DFT results

HfNbPtS6 (P3m1), +2% uniaxial strain along [11-20], other dimensions held | LDA | calculated band gap E_g 0.0 eV
W2Pb2S5Se3 (P3m1), at 2 gigapascals | r²SCAN+rVV10 | calculated band gap E_g 0.0 eV
Pb2FeMoO6 (Fm-3m) | PBEsol+DMFT | calculated band gap E_g 0.0 eV
CrMo2C2 (R-3m) | HSE06 | calculated band gap E_g 0.0 eV
Pb3Zn2S2Te3 (Imm2) | PBE0 | calculated band gap E_g 1.1 eV
Au2RuBr6 (R-3) | rev-vdW-DF2 | calculated band gap E_g 0.0 eV
moschelite (HgI), at 0.5 gigapascals | mTASK | calculated band gap E_g 2.1 eV [experimental value: HgI (I4/mmm): band gap = 2.37 eV (at 300 K, by optical absorption, on a single crystal)]
SrPdF6 (R-3m) | r²SCAN0 | calculated band gap E_g 5.2 eV